First-principles data

| Formula | Symmetry | Case | Method | Remark | Computed minimum direct band gap [eV] | experiment |
|---|---|---|---|---|---|---|
| Ag2Al2SeS3 | C2 | -3% biaxial strain in the (001) plane | HSE06@PBE | - | 2.981 | - |
| NaInGeS₄ | P6₃, hexagonal | - | PBE0 | - | 2.973 | - |
| ordered Hf₀.₂₅Ti₀.₇₅O₂ | C2/m, monoclinic | - | GGA-PBEsol | - | 1.935 | - |
| ordered Ba₀.₅Sr₀.₅TiO₃ | P4/mmm, tetragonal | -1% axial strain in the [001] direction | r2SCAN+D3(BJ) | - | 2.449 | Ba0.5Sr0.5TiO3 (alloy, Pm-3m): smallest direct gap = 3.96 eV (film, optical transmittance) |
| Li₆CdO₄ (lithium cadmium oxide) | P4₂/nmc, tetragonal | - | PBEsol+U | - | 2.745 | - |
| ordered GaTe₀.₅Se₀.₅ | P3m1, trigonal | P = 6 GPa | HSE06@PBE | - | 1.106 | GaTe0.5Se0.5 (alloy, monoclinic, C2/m): band gap = 1.8 eV (nanostructure, photoluminescence) |
| 4H-ZnS | P6₃mc, hexagonal | (10-10)-plane biaxial strain: +1.6%, cell clamped out of plane | HSE06@PBE | - | 3.240 | unstrained ZnS (4H, P63mc): band gap = 3.85 eV |
| beta-cristobalite-type GeO2 | I-42d | - | GW (G₀W₀@PBE) | - | 6.750 | GeO2 (rutile, P42/mnm): band gap = 4.68 eV (10 K, optical absorption) |
| Li₈S₃O | Pm-3m, cubic | - | RPBE | - | 3.130 | - |
| ordered Sn₀.₁₂₅Ge₀.₁₂₅Si₀.₇₅ | P-42m, tetragonal | - | GGA-PBEsol | doubtful: the gap is so narrow that the bands may be crossed or inverted | 0.048 | - |
| Tl2LiInCl6 | P-3m1 | -2% uniaxial strain along [0001] | HSE06@PBE | - | 4.854 | - |
| PbTiO₃ (lead titanium oxide) | Amm2, orthorhombic | - | GW (G₀W₀@PBE) | - | 3.826 | - |